Computed values

With DFT-PBE, we obtain for KSrCO3F (P-6m2) (-2% (0001) biaxial strain) a computed smallest direct gap of 4.154 eV. As measured, unstrained KSrCO3F (P-6m2) has an optical gap of 6.36 eV (single crystal, UV transmission cut-off wavelength).
Calculations on YAlS3 (P63/mmc) (under 2.5 GPa) with hybrid DFT (HSE06) yield a computed smallest direct gap of 2.115 eV.